First-principles data

cubic CdS (F4̄3m, no. 216), +1.2% biaxial strain parallel to (001) by WC -> V/N 24.9 Å3/atom; vs experimental value: unstrained CdS (F-43m): volume = 24.81 Å³/atom (diffraction)
2H-Si by spline MEAM (force field) -> V/N 20.1 Å3/atom; vs experimental value: Si (Fd-3m): volume = 20.02 Å³/atom (298 K, diffraction)
B1 HfC by r2SCAN -> V/N 12.5 Å3/atom
BaGe (barium germanide) (Cmcm, no. 63) by LDA -> V/N 30.8 Å3/atom; vs experimental value: volume = 32.45 Å³/atom (diffraction)
NbSiAs (P4/nmm, no. 129), +1% biaxial strain parallel to (001) by PBEsol -> V/N 16.1 Å3/atom; vs experimental value: unstrained NbSiAs (P4/nmm): volume = 16.04 Å³/atom (diffraction)
hexagonal-diamond Ge, pressurized to 6 GPa by r2SCAN -> V/N 21.3 Å3/atom; vs experimental value: Ge (Fd-3m) at ambient pressure: volume = 22.63 Å³/atom (298 K, diffraction)
Rh (Fm-3m) by PBEsol -> V/N 13.5 Å3/atom; vs experimental value: volume = 13.75 Å³/atom (diffraction)
zinc-blende BP, pressurized to 8 GPa by PBEsol -> V/N 11.1 Å3/atom; vs experimental value: BP (F-43m) at ambient pressure: volume = 11.68 Å³/atom (diffraction)